Computed values

compound, space group, system, theory, result, measured
nickel monoboride, Cmcm, -, rev-vdW-DF2, volume 8.0 Å³/atom, volume = 8.02 Å³/atom (diffraction)
GeSiC2, R3m, +2% biaxial strain in the (0001) plane, optB88-vdW, "energy relative to the unstrained cell 13.08 meV/atom; mean in-plane stress, positive in tension 8.428 GPa", -